DFT results

With MS-PBEl, we obtain for LaCoAl in C2/m (remark: doubtful: it includes the strain energy of another functional's geometry) a formation energy of -0.36 eV atom⁻¹.
Calculations on Hf2Si in P63/mmc with vdW-DF3-opt2 yield a computed bandgap of 0.00 eV.
With r2SCAN, we obtain for NaLiCdI4 in P2/m an average bond length from Na to its 6 closest atoms of 3.196 Å and an average bond length from Li to its 6 closest atoms of 3.025 Å.
With PBEsol, we obtain for In5PAs3Sb in Imm2 (remark: without LO-TO splitting) a highest optical phonon frequency at Γ of 291 cm-1.
With LDA, we obtain for ordered Cd0.5Zn0.5Se in Pmc21 (remark: without LO-TO splitting) a highest optical phonon frequency at Γ of 236 cm-1.
Calculations on V6NiPt in Pm-3 with r2SCAN yield a formation energy of -0.32 eV atom⁻¹.
With evGW0@r2SCAN, we obtain for ordered CsZnAs0.25P0.75 in Imm2 a computed bandgap of 1.07 eV.
Calculations on Cd2Sn2As2BiSb in C2 (under an applied pressure of 1 GPa) with HSE06 (remark: doubtful: the gap is so narrow that the bands may be crossed or inverted) yield a computed bandgap of 0.12 eV.
With LDA, we obtain for CaTiZnGa in F-43m a total magnetic moment per atom of 0.00 Bohr magnetons per atom.
Calculations on In3ScAl2Sb6 in Pmm2 with SevenNet-0 (machine-learned potential) yield a Hill shear modulus of 11.71 GPa, a Young's modulus E in the Hill approximation of 32.17 GPa, a Hill-averaged Poisson ratio of 0.374, a polycrystalline P-wave velocity of 3.504 km s⁻¹, a polycrystalline shear wave velocity of 1.573 km s⁻¹ and a ΘD (elastic) of 162.5 K.
Calculations on Nb3Co2Al3 in P-62m with PBEsol yield a polycrystalline shear wave velocity of 3.422 km s⁻¹ and a ΘD (elastic) of 461.2 K.
With r2SCAN, we obtain for zircon-type scandium vanadate a bulk modulus K of 164 GPa. Experiment gives ScVO4 (I41/amd) a bulk modulus of 178 GPa (zircon, 300 K, high-pressure powder XRD).
Calculations on TaRhNi in P63/mmc with HISS (remark: doubtful) yield an average DOS within approximately ±0.2 eV of the Fermi level of 0.197 states/eV per atom.
Calculations on ZrIrCoAl in F-43m (+2.4% biaxial strain parallel to (001), zero out-of-plane strain) with r2SCAN yield a total magnetic moment per atom of 0.25 Bohr magnetons per atom.
Calculations on MnFe2Al2In in I4/mmm with HSE12 (remark: doubtful: the cell isn't fully relaxed) yield a volume of 15.7 Å3/atom.
With r2SCAN, we obtain for Lu2ScSn3O6 in C2/m an average bond length from Sc to its 6 closest atoms of 2.134 Å and an average bond length from Lu to its 6 closest atoms of 2.221 Å.